Computed values

DD-r2SCANH predicts that C_O (next to 1 Sn) in Ruddlesden-Popper Ba2SnO4 in I4/mmm (1 out of 20) has a calculated max. energy gap near E_F of 3.655 eV, a calculated E_LUMO − E_HOMO of 3.655 eV, a total spin magnetic moment of the cell of 2 μ_B and a largest atomic spin magnetic moment of 1.235 μ_B.

r2SCAN+SOC gives ordered Ga0.5Al0.5Sb in I-42d a calculated max. energy gap near E_F of 0.893 eV and a calculated E_LUMO − E_HOMO of 0.893 eV.

TASK predicts that Li4SrAs2 in R-3m has a calculated max. energy gap near E_F of 2.066 eV and a calculated E_LUMO − E_HOMO of 2.066 eV.

HSE06 gives Ag substituting for Li (site 2 of 2) in hexagonal LiO in P63/mmc (1 in 16) a calculated max. energy gap near E_F of 3.568 eV and a calculated E_LUMO − E_HOMO of 3.568 eV. Measurements on undoped LiO (P63/mmc) find an optical gap of 3.0 eV (powder, 295 K, UV/Vis diffuse reflectance).

PBEsol gives LiTl4F5 in I4/m a calculated max. energy gap near E_F of 2.253 eV and a calculated E_LUMO − E_HOMO of 2.253 eV.

M05-2X predicts that ordered Hf0.25Zr0.75O2 in C222 has a calculated max. energy gap near E_F of 9.091 eV and a calculated E_LUMO − E_HOMO of 9.091 eV.

HSE06+D3(BJ) gives As_Se (site 4 of 4) in AlSe in P6_3mc (1 out of 24) a calculated max. energy gap near E_F of 0.940 eV, a calculated E_LUMO − E_HOMO of 0.409 eV, a total spin magnetic moment of the cell of 1 μ_B and a largest atomic spin magnetic moment of 0.236 μ_B.

PBEsol gives a sheet of SnGeBi4Te8 a calculated max. energy gap near E_F of 0.600 eV and a calculated E_LUMO − E_HOMO of 0.600 eV.

BLYP+D3(BJ) predicts that Al_Cd in MgCdZn4S6 in R3 (1 out of 4) has a calculated max. energy gap near E_F of 2.346 eV and a calculated E_LUMO − E_HOMO of 0.000 eV.

DD-RSH-CAM gives Al_Ga× (site 1 of 2) in InGa3Al4As8 in C2 (periodic cell with 32 atoms) a calculated max. energy gap near E_F of 1.670 eV and a calculated E_LUMO − E_HOMO of 1.670 eV.

evGW0@r2SCAN predicts that In_Tl in LiTlSe2 in I-42d (1 out of 8) has a calculated max. energy gap near E_F of 1.725 eV and a calculated E_LUMO − E_HOMO of 1.725 eV.

HSEsol gives a neutral Te vacancy (site 2 of 3) in Cd5HgSe3Te3 in P3m1 (36-atom cell) a calculated max. energy gap near E_F of 0.970 eV and a calculated E_LUMO − E_HOMO of 0.970 eV.

DD-RSH-CAM+SOC gives In4AlP4Sb in I-4m2 a calculated max. energy gap near E_F of 0.763 eV and a calculated E_LUMO − E_HOMO of 0.763 eV.

HSEsol predicts that SrCa2ZnO4 in Cmcm has a calculated max. energy gap near E_F of 4.708 eV and a calculated E_LUMO − E_HOMO of 4.708 eV.

r2SCAN+D3(BJ)-ATM predicts that Sc2I3 in C2/m has a calculated max. energy gap near E_F of 0.521 eV and a calculated E_LUMO − E_HOMO of 0.521 eV.

HSE06 predicts that Br_Cl (6-fold site) in ordered Cs0.5Li0.5Cl in P4/nmm (1 out of 16) has a calculated max. energy gap near E_F of 6.483 eV and a calculated E_LUMO − E_HOMO of 6.483 eV.